crystal & symmetry & case & theory & remark & result & observed \\
\hline
Cd2ZnS2Te & Cm & - & r2SCAN & - & electron effective mass m* 0.13 m_0 & - \\
Cr2ZrS4 & C2/m & (001) surface, 10.8 Å film & PBEsol & - & D(E) averaged from about 0.2 eV below to about 0.2 eV above E_F 0.513 states/eV per atom; spin polarisation near the Fermi level 38.35 %; maximum spin magnetic moment on a single atom 2.722 Bohr magnetons & - \\
AsIn8N4P2Sb & P1 & - & SOGGA & doubtful: it includes the strain energy of another functional's geometry & mixing energy relative to In4N2PAs and In4N2PSb in the Cm structure 6.893 meV/atom & - \\
Ba2FeGe2O7 & P-42_1m & - & HISS & doubtful & calculated largest E_g near the Fermi energy 3.581 eV & - \\
cubic Rb3Bi & Fm-3m & (110) surface, 6.3 Å film & MS-PBEl & - & CBM depth below vacuum 1.80 eV & - \\
rutile O2V & P4_2/mnm & - & MACE-MPA-0 (machine-learned potential) & - & average volume per atom 10.3 Å^3/atom & volume = 9.77 Å³/atom (diffraction) \\
Al3As3Ga5P5 & P1 & neutral missing Ga atom (site 2 of 5), supercell size: 32 atoms, reference: pure elements & r2SCAN & - & formation energy 2.87 eV & - \\
Ga5AlN6 (gallium aluminum nitride) & Pmm2 & Hg replacing Ga (site 1 of 3), 1 out of 20 & r2SCAN+D3(BJ)-ATM & doubtful: the moment doesn't fit the electron count, so bands are partly filled on this k-mesh & total spin moment m_s of the cell 0.778 Bohr magnetons; maximum spin magnetic moment on a single atom 0.169 Bohr magnetons & - \\